formula & space group & case & theory & volume [Å^3/atom] & observed \\
\hline
FeGe2Mn & P4/mmm, No. 123 & (100) plane strained biaxially by -0.75% & MACE-MPA-0 (machine-learned potential) & 12.1 & - \\
Ag5Al4Co & P4/mmm, No. 123 & - & r²SCAN & 15.9 & - \\
Nd2FeNiO6 & P4/mmm & - & PET-OMat-S (machine-learned potential) & 11.5 & - \\
ZnSe & Fm-3m & - & rSCAN & 18.8 & ZnSe (F-43m): volume = 22.55 Å³/atom (diffraction) \\
C28H24N2O4S4 & P-1 & at 2 GPa & r²SCAN+D3(BJ) & 9.1 & C28H24N2O4S4 (P-1) at ambient pressure: volume = 10.78 Å³/atom (296 K, diffraction) \\
As3GaIn3P & P4/mmm, No. 123 & - & PET-OMAD-S (machine-learned potential) & 21.1 & - \\
RbGdSeS & P2/m & - & HSE06 & 29.9 & - \\
Nb2CrB6 & P6/mmm & - & PBEsol & 8.6 & - \\
BaIn & I4/mmm, No. 139 & - & HSE06 & 37.8 & - \\
NO2YZr & I2_12_12_1, No. 24 & at a pressure of 8 GPa & HSE06 & 12.7 & - \\
Al2Ni3PdTi2 & P3m1, No. 156 & +1% strain applied along the [1-100] axis & r²SCAN & 13.8 & - \\
Ca6Si5SnSr6 & P-6, No. 174 & (0001) plane strained biaxially by +0.75% & PBEsol & 30.4 & - \\
C2GaW3 & P6_3/mmc, No. 194 & - & PET-MAD-S 1.6 (machine-learned potential) & 12.3 & - \\
CCdN2 & R-3m, No. 166 & (0001) plane strained biaxially by -0.8% & PET-OMat-S (machine-learned potential) & 13.6 & unstrained CCdN2 (R-3m): volume = 13.10 Å³/atom (diffraction) \\
Kr & Fm-3m & at 8 GPa & r²SCAN+D4 & 28.6 & - \\
Cu7Ni2Sn3 & P3m1, No. 156 & at a pressure of 10 GPa & PBEsol & 12.7 & - \\